Simulation summary

Within rVV10, NbCoTe<sub>2</sub> in P3m1 is found to have a volume of 24.5 Å³ per atom. In experiments on NbCoTe2 (Cmce), the volume is 22.05 Å³/atom (diffraction).

Within HSE06, Ga<sub>2</sub>Al<sub>3</sub>PAs<sub>4</sub> in Imm2 is found to have a volume of 22.4 Å³ per atom.

Within r2SCAN, CsAgSe<sub>4</sub> in P2<sub>1</sub>2<sub>1</sub>2<sub>1</sub> is found to have a volume of 31.9 Å³ per atom. In experiments on it, the volume is 30.79 Å³/atom (diffraction).

Ta<sub>4</sub>NbV<sub>3</sub>W<sub>4</sub>Mo<sub>4</sub> in Amm2 was studied in r2SCAN, where its volume equals 15.9 Å³ per atom.